DFT results

crystal, space group, system, method, remark, highest phonon wavenumber at q = 0 (without LO–TO splitting) [cm⁻¹], measured
SrCaZr₂O₆, "P4/mmm, #123", -, LDA, without LO-TO splitting, 829, -
B2 LiMg, "Pm3̄m, #221", pressure: 3 GPa, PET-OMAD-S (machine-learned potential), without LO-TO splitting, 360, -
Ni₃In, "Pm3̄m, #221", -, MACE-MPA-0 (machine-learned potential), without LO-TO splitting, 231, -
Sn2S3Se, Cm, -, PBE+D3(BJ), without LO-TO splitting, 319, -
InGa₂P₂Sb, "I4̄m2, #119", in the InGa₂As₂Sb lattice, PET-OMat-S (machine-learned potential), without LO-TO splitting, 287, -
AlB2-type NbB2, P6/mmm, +2% uniaxial strain along [0001], SevenNet-l3i5 (machine-learned potential), without LO-TO splitting, 808, -
ordered In₀.₅Ga₀.₅Sb, "P3m1, #156", -, GGA-PBE, without LO-TO splitting, 213, -
LaIr₃Pb₂, "P6/mmm, #191", -, PET-MAD-S 1.6 (machine-learned potential), without LO-TO splitting, 198, -
ordered Mg₀.₂₅Hg₀.₇₅O, "P3m1, #156", -, GGA-PBEsol, without LO-TO splitting, 573, -
Cs2FBr, R-3m, -, GGA-PBE, without LO-TO splitting, 140, -
bismuth telluride, -, ultrathin sheet, GGA-PBEsol, without LO-TO splitting, 147, -
magnesium germanium nitride, "P3m1, #156", -, r²SCAN, without LO-TO splitting, 837, -
antifluorite magnesium stannide, "Fm3̄m, #225", -, LAK, without LO-TO splitting, 208, "highest zone-centre phonon = 221 cm⁻¹ (antifluorite, ceramic, 300 K, Raman spectroscopy)"
Ruddlesden-Popper strontium orthotitanate, "I4/mmm, #139", pressure: 5 GPa, rigid-ion Morse (force field), without LO-TO splitting, 738, "Sr2TiO4 (I4/mmm) at ambient pressure: highest zone-centre phonon = 578 cm⁻¹ (powder, Raman)"
CuAu-ordered Ga₀.₅In₀.₅P, -, -, PET-OMat-S (machine-learned potential), without LO-TO splitting, 325, "Ga0.5In0.5P (alloy, F-43m): highest zone-centre phonon = 372 cm⁻¹ (infrared transmission)"
Li₃La, "P4/mmm, #123", -, GGA-PBE, without LO-TO splitting, 293, -
Sc2InBN4, Cmmm, -, SevenNet-l3i5 (machine-learned potential), without LO-TO splitting, 633, -
zinc-blende gallium phosphide, "F4̄3m, #216", under biaxial strain of +2% in the (110) plane, LDA, without LO-TO splitting, 360, "unstrained GaP (zinc blende, F-43m): highest zone-centre phonon = 367.3 cm⁻¹ (300 K, Raman scattering)"
PdPtSbNa, "P3m1, #156", -, PET-MAD-S 1.6 (machine-learned potential), without LO-TO splitting, 224, -
ZnN2H4S, P21, -, PET-OMAD-S (machine-learned potential), without LO-TO splitting, 3322, -
Cs2SnI6, Fm-3m, -0.75% biaxial strain in the (001) plane, PET-MAD-S 1.6 (machine-learned potential), without LO-TO splitting, 159, -
cubic tungsten trioxide, -, -, LDA, without LO-TO splitting, 574, -
TiSnSe₄, "I4̄m2, #119", -, MACE-MPA-0 (machine-learned potential), without LO-TO splitting, 206, -
ordered Hf₀.₅Ti₀.₅O₂, "Pmc2₁, #26", -, GGA-PBEsol, without LO-TO splitting, 973, -
iron arsenide, "F4̄3m, #216", -, r²SCAN, without LO-TO splitting, 337, -
ordered W₀.₅Mo₀.₅Se₂, "P6̄m2, #187", under biaxial strain of -1.2% in the (0001) plane, GFN1-xTB (tight binding), without LO-TO splitting, 310, -
AlGaP2, P-4m2, -, PET-OMAD-S (machine-learned potential), without LO-TO splitting, 426, -
Ni2TeO, P4/mmm, -, CHGNet 0.3.0 (machine-learned potential), not the ground state; without LO-TO splitting, 353, -
W4Se7Te, P3m1, -2.4% biaxial strain in the (0001) plane, PET-MAD-S 1.6+D3(BJ) (machine-learned potential), without LO-TO splitting, 318, -
WTe2, -, sheet, GGA-PBE, without LO-TO splitting, 239, -
silver bifluoride, "R3̄m, #166", -, PBEsol+D3(BJ), without LO-TO splitting, 1601, -
MoSTe, "R3m, #160", [11̄00] axis strained uniaxially by +2%, rVV10, without LO-TO splitting, 386, -